{"formula": "CuGaSnSe4", "sg": "I-4", "lab value": "CuGaSnSe4 (tetragonal): band gap = 1.42 eV", "xc": "DD-RSH-CAM", "computed maximum bandgap in the neighbourhood of the Fermi energy [eV]": 1.744, "computed highest occupied to lowest unoccupied eigenvalue gap [eV]": 1.744}
{"formula": "Ca2MgO3 (calcium magnesium oxide)", "sg": "No. 164", "xc": "GW (G₀W₀@r2SCAN)", "computed maximum bandgap in the neighbourhood of the Fermi energy [eV]": 6.497, "computed highest occupied to lowest unoccupied eigenvalue gap [eV]": 6.497}
{"formula": "Li4MoO5 (lithium molybdenum oxide)", "sg": "No. 2", "case": "substitutional hydrogen on the oxygen site (H_O) (site 2 of 5), 1/20 substitution", "xc": "PBEsol", "computed maximum bandgap in the neighbourhood of the Fermi energy [eV]": 2.478, "computed highest occupied to lowest unoccupied eigenvalue gap [eV]": 0.252}
{"formula": "CaSeO4", "sg": "I41/a", "case": "neutral Se vacancy, 24-atom cell", "xc": "HSE06@PBE", "remark": "doubtful", "computed maximum bandgap in the neighbourhood of the Fermi energy [eV]": 2.475}
{"formula": "germanium diselenide", "sg": "No. 122", "case": "substitutional platinum on the germanium site (Pt_Ge), 1/16 substitution", "lab value": "undoped GeSe2 (amorphous): optical gap = 2.2 eV (optical absorption)", "xc": "HSE06", "computed maximum bandgap in the neighbourhood of the Fermi energy [eV]": 0.980, "computed highest occupied to lowest unoccupied eigenvalue gap [eV]": 0.980, "total magnetic moment per cell [μ_B]": 2, "largest local spin magnetic moment μ_spin [μ_B]": 0.520}
{"formula": "SrPS3", "sg": "No. 14", "case": "substitutional antimony on the sulfur site (Sb_S) (site 1 of 3), 1/24 substitution", "xc": "B3LYP", "computed maximum bandgap in the neighbourhood of the Fermi energy [eV]": 1.747, "computed highest occupied to lowest unoccupied eigenvalue gap [eV]": 1.589, "total magnetic moment per cell [μ_B]": 1, "largest local spin magnetic moment μ_spin [μ_B]": 0.292}
{"formula": "cesium tetrachloroaluminate", "sg": "No. 62", "case": "neutral aluminum vacancy (V_Al), supercell of 24 atoms", "xc": "HSE06", "remark": "doubtful: the cell, or its vacuum, may be too small for this result", "computed maximum bandgap in the neighbourhood of the Fermi energy [eV]": 2.349, "computed highest occupied to lowest unoccupied eigenvalue gap [eV]": 2.349}
{"formula": "orthorhombic strontium stannate", "sg": "No. 62", "case": "substitutional tantalum on the tin site (Ta_Sn), 1/8 substitution", "lab value": "undoped SrSnO3 (Pnma): band gap = 3.93 eV", "xc": "r2SCAN+rVV10", "computed maximum bandgap in the neighbourhood of the Fermi energy [eV]": 2.785, "computed highest occupied to lowest unoccupied eigenvalue gap [eV]": 0.000}
{"formula": "Cs2Rb2OBr2", "sg": "No. 139", "xc": "HSE06", "computed maximum bandgap in the neighbourhood of the Fermi energy [eV]": 2.127, "computed highest occupied to lowest unoccupied eigenvalue gap [eV]": 2.127}
{"formula": "calcium pyroniobate", "sg": "No. 227", "case": "substitutional sodium on the calcium site (Na_Ca), 1/8 substitution", "lab value": "undoped Ca2Nb2O7 (phase not stated): band gap = 4.3 eV (powder)", "xc": "HSE06", "computed maximum bandgap in the neighbourhood of the Fermi energy [eV]": 2.173, "computed highest occupied to lowest unoccupied eigenvalue gap [eV]": 1.042, "total magnetic moment per cell [μ_B]": 1, "largest local spin magnetic moment μ_spin [μ_B]": 0.465}
{"formula": "In4AlP2As3", "sg": "No. 8", "case": "substitutional tin on the indium site (Sn_In) (site 2 of 4), 1/12 substitution", "xc": "r²SCAN", "remark": "doubtful", "computed maximum bandgap in the neighbourhood of the Fermi energy [eV]": 0.415}
{"formula": "SnI2O6F2", "sg": "No. 4", "case": "neutral fluorine vacancy (V_F) (site 2 of 2), supercell of 44 atoms", "lab value": "undoped SnI2O6F2 (P21): band gap = 4.08 eV", "xc": "HSE06+D3(BJ)", "computed maximum bandgap in the neighbourhood of the Fermi energy [eV]": 2.115, "computed highest occupied to lowest unoccupied eigenvalue gap [eV]": 1.161, "total magnetic moment per cell [μ_B]": 1, "largest local spin magnetic moment μ_spin [μ_B]": 0.142}
{"formula": "andalusite (Al2SiO5)", "case": "substitutional antimony on the silicon site (Sb_Si), 1/4 substitution", "lab value": "undoped Al2SiO5 (andalusite, Pnnm): band gap = 9.2 eV (300 K, normal-incidence specular reflectance)", "xc": "DD-RSH-CAM", "remark": "doubtful", "computed maximum bandgap in the neighbourhood of the Fermi energy [eV]": 3.921}
{"formula": "PtS", "sg": "P42/mmc", "lab value": "band gap = 0.64 eV (thermal gap)", "xc": "RS-DDH", "computed maximum bandgap in the neighbourhood of the Fermi energy [eV]": 1.216, "computed highest occupied to lowest unoccupied eigenvalue gap [eV]": 1.216}
{"formula": "scheelite-type strontium molybdate", "sg": "No. 88", "case": "substitutional yttrium on the molybdenum site (Y_Mo), with 25% yttrium", "xc": "HISS", "remark": "doubtful: the cell isn't fully relaxed", "computed maximum bandgap in the neighbourhood of the Fermi energy [eV]": 1.459, "computed highest occupied to lowest unoccupied eigenvalue gap [eV]": 1.155, "total magnetic moment per cell [μ_B]": 3, "largest local spin magnetic moment μ_spin [μ_B]": 0.885}
{"formula": "K2TiS3 (potassium titanium sulfide)", "sg": "No. 15", "case": "substitutional scandium on the titanium site (Sc_Ti), 1/4 substitution", "xc": "HSE06", "computed maximum bandgap in the neighbourhood of the Fermi energy [eV]": 1.769, "computed highest occupied to lowest unoccupied eigenvalue gap [eV]": 0.000}
{"formula": "Sn2OF5", "sg": "C2/m", "case": "S substituting for O, 1 in 4", "xc": "HSE06", "computed maximum bandgap in the neighbourhood of the Fermi energy [eV]": 3.400, "computed highest occupied to lowest unoccupied eigenvalue gap [eV]": 3.400}
{"formula": "CsRbHgTe (cesium rubidium mercury telluride)", "sg": "No. 216", "xc": "HSE06", "computed maximum bandgap in the neighbourhood of the Fermi energy [eV]": 2.472, "computed highest occupied to lowest unoccupied eigenvalue gap [eV]": 2.472}
{"formula": "Sn2SiGeO8", "sg": "C2", "case": "neutral Sn interstitial, 24-atom cell", "xc": "r²SCAN", "computed maximum bandgap in the neighbourhood of the Fermi energy [eV]": 1.686, "computed highest occupied to lowest unoccupied eigenvalue gap [eV]": 1.686}
{"formula": "In4Al4P3As5", "sg": "No. 8", "case": "neutral indium vacancy (V_In) (site 4 of 4), supercell of 32 atoms", "xc": "PBEsol", "remark": "doubtful: the moment doesn't fit the electron count, so bands are partly filled on this k-mesh", "computed maximum bandgap in the neighbourhood of the Fermi energy [eV]": 0.704, "computed highest occupied to lowest unoccupied eigenvalue gap [eV]": 0.000}
{"formula": "Sc6InN7 (scandium indium nitride)", "sg": "No. 148", "xc": "PBEsol", "computed maximum bandgap in the neighbourhood of the Fermi energy [eV]": 0.589, "computed highest occupied to lowest unoccupied eigenvalue gap [eV]": 0.589}
{"formula": "bixbyite indium oxide", "case": "substitutional manganese on the indium site (Mn_In) (site 1 of 2), 1/16 substitution", "lab value": "undoped In2O3 (cubic bixbyite, Ia-3): optical gap = 3.75 eV", "xc": "RS-DDH", "remark": "doubtful", "computed maximum bandgap in the neighbourhood of the Fermi energy [eV]": 2.298}
{"formula": "TaNb7As3P5", "sg": "No. 5", "case": "neutral antisite niobium on the arsenic sublattice (Nb_As) (next to 6 Nb), supercell of 32 atoms", "xc": "B3PW91", "remark": "doubtful", "computed maximum bandgap in the neighbourhood of the Fermi energy [eV]": 0.459, "computed highest occupied to lowest unoccupied eigenvalue gap [eV]": 0.459}
{"formula": "MgPb3Sn2S6 (magnesium lead tin sulfide)", "sg": "No. 156", "case": "substitutional germanium on the lead site (Ge_Pb) (site 1 of 3), 1/9 substitution", "xc": "B3LYP", "computed maximum bandgap in the neighbourhood of the Fermi energy [eV]": 1.155, "computed highest occupied to lowest unoccupied eigenvalue gap [eV]": 1.155}
{"formula": "NaBaAgSnSe4", "sg": "No. 82", "case": "substitutional lead on the sodium site (Pb_Na), 1/4 substitution", "xc": "PBEsol+D3(BJ)", "computed maximum bandgap in the neighbourhood of the Fermi energy [eV]": 0.890, "computed highest occupied to lowest unoccupied eigenvalue gap [eV]": 0.000}
{"formula": "Si2GeN4", "sg": "P21/m", "xc": "LDA", "computed maximum bandgap in the neighbourhood of the Fermi energy [eV]": 3.673, "computed highest occupied to lowest unoccupied eigenvalue gap [eV]": 3.673}
{"formula": "tribarium silicate", "sg": "No. 140", "case": "substitutional rhodium on the silicon site (Rh_Si), 1/4 substitution", "xc": "B3PW91", "remark": "doubtful", "computed maximum bandgap in the neighbourhood of the Fermi energy [eV]": 2.275}
{"formula": "NaZnSO4F", "sg": "No. 15", "case": "substitutional phosphorus on the oxygen site (P_O) (site 2 of 2), 1/16 substitution", "xc": "HSE06", "computed maximum bandgap in the neighbourhood of the Fermi energy [eV]": 2.449, "computed highest occupied to lowest unoccupied eigenvalue gap [eV]": 2.449, "total magnetic moment per cell [μ_B]": 1, "largest local spin magnetic moment μ_spin [μ_B]": 0.402}
{"formula": "NbVO5 (niobium vanadium oxide)", "sg": "No. 31", "case": "substitutional molybdenum on the niobium site (Mo_Nb), with 25% molybdenum", "xc": "r²SCAN", "remark": "doubtful", "computed maximum bandgap in the neighbourhood of the Fermi energy [eV]": 1.349}
{"formula": "Li3LaAt6", "sg": "No. 5", "xc": "LC-ωPBE", "computed maximum bandgap in the neighbourhood of the Fermi energy [eV]": 8.555, "computed highest occupied to lowest unoccupied eigenvalue gap [eV]": 8.555}
{"formula": "silver carbonate", "sg": "No. 174", "lab value": "Ag2CO3 (monoclinic, P21/m): band gap = 2.5 eV", "xc": "mBEEF", "computed maximum bandgap in the neighbourhood of the Fermi energy [eV]": 0.884, "computed highest occupied to lowest unoccupied eigenvalue gap [eV]": 0.884}
{"formula": "Pb4S3Te", "sg": "No. 6", "case": "neutral antisite tellurium on the sulfur sublattice (Te_S) (site 1 of 3), supercell of 32 atoms", "xc": "HSE06", "computed maximum bandgap in the neighbourhood of the Fermi energy [eV]": 0.776, "computed highest occupied to lowest unoccupied eigenvalue gap [eV]": 0.776}